Compound, Space group, System, Theory, Remark, Result, lab value
barium zincate (BaZnO2), "Cmcm, orthorhombic", -, DFT-PBEsol, -, cell volume per atom 15.1 A^3/atom, BaZnO2 (P3121): volume = 17.00 Å³/atom (diffraction)
MnGaF6, "R-3, rhombohedral", -, SCAN+rVV10, doubtful: it includes the strain energy of another functional's geometry, ΔEf -2.82 eV/atom, -
HgZn2S2Te, "P3m1, trigonal", -, PET-MAD-S 1.6 (machine-learned potential), -, Voigt–Reuss–Hill shear modulus 20.29 GPa; modulus of elasticity (Hill average) 54.43 GPa; single-crystal elastic constant C11 83.06 GPa; single-crystal elastic constant C12 42.09 GPa; single-crystal elastic constant C13 38.97 GPa; single-crystal elastic constant C33 111.0 GPa, -
BaGaGeF, P4/nmm, -, DFT-r2SCAN, -, cell volume per atom 22.2 A^3/atom, -
ZnZr2Ti, "P4/mmm, tetragonal", -, PET-MAD-S 1.6 (machine-learned potential), -, single-crystal elastic constant C44 64.73 GPa; Voigt-Reuss-Hill Poisson ratio ν_VRH 0.376; polycrystalline longitudinal sound velocity 4.497 km/s; shear sound speed (polycrystalline) 2.004 km/s; elastic-constant Debye temperature TD 249.9 K, -
Ca4OS3, "Pmn21, orthorhombic", -, PBE0, without LO-TO splitting, top zone-centre optical mode 379 cm-1, -
Zr3SiSe, "Cmcm, orthorhombic", (001) in-plane biaxial strain of +1.6%, MACE-MPA-0 (machine-learned potential), without LO-TO splitting, top zone-centre optical mode 319 cm-1, -
Al3PSb2, "I-4m2, tetragonal", P = 3 GPa, DFT-r2SCAN, -, cell volume per atom 25.1 A^3/atom, -
Na2CaSbH, P4/mmm, -, vdW-DF2, without LO-TO splitting, top zone-centre optical mode 737 cm-1, -
NaAgLiSb, "P63mc, hexagonal", -, PET-OMat-S (machine-learned potential), doubtful: the cell and its end members may not have kept one structure, ΔE_mix vs. P63/mmc Na2LiSb and P63/mmc Ag2LiSb -6.942 meV per atom, -
ordered Cs0.5K0.5Br, "Fm-3m, cubic", -, DFT-HSE06, -, calculated band gap 5.16 eV, -
Si3GeSn2, "P3m1, trigonal", -, DFT-HSE06, -, elastic-constant Debye temperature TD 371.2 K, -
CuAl2-type iron digermanide, -, "-2.4% uniaxial deformation along [001], cell otherwise fixed", DFT (LDA), -, magnetization M 0.35 μB per atom, -
ordered Bi2Se0.5Te2.5, "R-3m, rhombohedral", -, DFT (LDA), -, cell volume per atom 32.1 A^3/atom, -
ScCo2Pb, "Fm-3m, cubic", -, DFT-PBEsol, -, magnetization M 0.27 μB per atom, -
CsTlO2, "R3m, rhombohedral", -, DFT-PBEsol, -, me* 0.30 m₀, -